DFT results

## spinel silicon nitride
PBEsol results
VRH shear modulus G: 254.7 GPa
Hill Young's modulus EH: 599.3 GPa
single-crystal elastic constant C11: 537.3 GPa
single-crystal elastic constant C12: 194.3 GPa
single-crystal elastic constant C44: 332.1 GPa
expt.: shear modulus = 247.5 GPa (cubic spinel (gamma), ceramic, Brillouin scattering), Young's modulus = 583.8 GPa (cubic spinel (gamma), ceramic, Brillouin scattering)

## Cd2CrO4 (I4/mmm)
TPSS results
remark: doubtful: it includes the strain energy of another functional's geometry
formation energy per atom: -1.27 eV/atom

## ordered MoS0.5Se1.5 (Imm2)
HSE06 results
calculated Eg: 1.23 eV

## Cd2 S2 Se1 Zn1 (P3m1), +3.6% uniaxial strain along [11-20]
RPBE results
strain energy per atom: 5.284 meV atom⁻¹
uniaxial stress (+ tensile, − compressive): 1.849 GPa

## Mn3O4 (trimanganese tetraoxide) (F-43m)
CHGNet 0.3.0 (machine-learned potential) results
lowest zone-centre optic mode frequency (negative when imaginary): -451.2 1/cm

## NiAs-type MoN (P63/mmc), +2.25% biaxial strain in the (11-20) plane
WC results
density of electronic states g(E) within roughly 0.2 eV on either side of the Fermi level: 0.532 states/eV per atom
mean Fermi speed: 6.339 10⁵ m/s
strain energy per atom: 24.34 meV atom⁻¹
half-trace of the in-plane stress tensor (compression negative): 16.48 GPa

## Ga2 N1 P1 (R3m), -0.8% uniaxial strain along [0001]
PBEsol results
density of electronic states g(E) within roughly 0.2 eV on either side of the Fermi level: 0.074 states/eV per atom
strain energy per atom: 0.709 meV atom⁻¹
uniaxial stress (+ tensile, − compressive): -1.794 GPa

## face-centered cubic nickel
PBEsol results
D(EF): 1.655 states/eV per atom
mean Fermi speed: 2.939 10⁵ m/s
spin polarisation of the electronic states near the Fermi level: -80.55 %
VRH shear modulus G: 107.2 GPa
Hill Young's modulus EH: 277.9 GPa
single-crystal elastic constant C11: 314.4 GPa
expt.: shear modulus = 79 GPa (soft-annealed), Young's modulus = 210 GPa (fcc), C11 = 246.5 GPa (fcc)

## Sn2BrI3 (P3m1)
HSE06@PBE results
calculated Eg: 2.28 eV

## zincite (zinc(II) oxide)
r2SCAN+D3(BJ)-ATM results
electron band mass: 0.19 m_0
expt.: electron mass = 0.28 m_e (hexagonal (C6v), single crystal)

## Hf2 N5 Ti2 Zr1 (R3m), +1.5% biaxial strain in the (0001) plane, other dimensions held
LDA results
avg. NN distance rNN: 2.192 Å
minimum distance from Hf to its nearest neighbors: 2.213 Å
maximum distance from Hf to its first-shell neighbors: 2.247 Å

## MoSe2 (molybdenum diselenide), nanosheet, on the lattice of MoS2
HSE06 results
calculated Eg: 1.94 eV

## Nb2 Ru4 Ta1 Ti1 (Amm2), at 6 GPa
r2SCAN results
cell volume per atom: 15.1 Å^3/atom

## Re1 S3 Te1 W1 (P3m1)
rev-vdW-DF2 results
formation energy per atom: -0.41 eV/atom

## O6 Ti1 Zr2 (Immm)
PBE results
calculated Eg: 1.88 eV

## Al2 As3 Ga3 N2 (R3m)
MACE-MPA-0 (machine-learned potential) results
lowest zone-centre optic mode frequency (negative when imaginary): 43.19 1/cm

## cubic gallium antimonide, -2% biaxial strain in the (001) plane
r2SCAN results
strain energy per atom: 7.464 meV atom⁻¹
half-trace of the in-plane stress tensor (compression negative): -2.015 GPa

## Pb2Sn4SSe5 (Cm), -1.5% uniaxial strain along [001]
HSE06@PBE results
remark: doubtful: the gap is so narrow that the bands may be crossed or inverted
calculated Eg^dir: 0.027 eV

## ZrSiO4 (zirconium orthosilicate) (P-42_1m), on the lattice of GeSiO4
PBE0@PBE results
calculated Eg^dir: 5.832 eV

## GaAlP2 (P3m1)
PBE results
remark: without LO-TO splitting
top zone-centre optical mode: 425 1/cm

## C1 N8 Si5 (I-4)
PET-MAD-S 1.6 (machine-learned potential) results
lowest zone-centre optic mode frequency (negative when imaginary): 283.1 1/cm

## wurtzite zinc(II) selenide (P6_3mc), +1.2% biaxial strain in the (10-10) plane
PET-OMAD-S (machine-learned potential) results
remark: without LO-TO splitting
top zone-centre optical mode: 206 1/cm
expt.: unstrained ZnSe (zinc blende, F-43m): highest zone-centre phonon = 205 cm⁻¹ (powder, 300 K, Raman scattering)

## hcp strontium (P6_3/mmc)
r2SCAN results
lowest zone-centre optic mode frequency (negative when imaginary): 39.15 1/cm

## Bi1 Sb1 Se1 Te2, nanosheet, +1.6% uniaxial strain in its plane, at right angles to a shortest lattice vector
PBE results
remark: without LO-TO splitting
top zone-centre optical mode: 171 1/cm

## ordered Ga1.5Al0.5O3 (Cm), +1.5% uniaxial strain along [001]
LDA results
cell volume per atom: 10.3 Å^3/atom

## LaPd5 (P6/mmm), +3% biaxial strain in the (0001) plane, other dimensions held
PBEsol results
density of electronic states g(E) within roughly 0.2 eV on either side of the Fermi level: 0.901 states/eV per atom

## rock-salt BaO (Fm-3m)
GLLB-SC results
electron band mass: 0.54 m_0
expt.: BaO (phase not stated): electron mass = 0.86 m_e (500 to 700 K, polaron, Hall mobility)

## WMo2ReSe8 (Pmm2)
PBEsol+SOC results
density of electronic states g(E) within roughly 0.4 eV on either side of the Fermi level: 0.230 states/eV per atom

## NiWO4 (P2/c), -0.75% uniaxial strain along [001]
PBEsol+U results
net magnetization: 0.33 μB per atom

## Cl1 Cu1 P1 Sb1 (P3m1)
optB88-vdW results
cell volume per atom: 21.7 Å^3/atom

## As1 Ga1 In1 Sb1 (Pmm2)
MACE-MPA-0 (machine-learned potential) results
lowest zone-centre optic mode frequency (negative when imaginary): 54.96 1/cm

## cubic barium tin oxide (Pm-3m)
RPBE results
remark: doubtful: it includes the strain energy of another functional's geometry
formation energy per atom: -1.97 eV/atom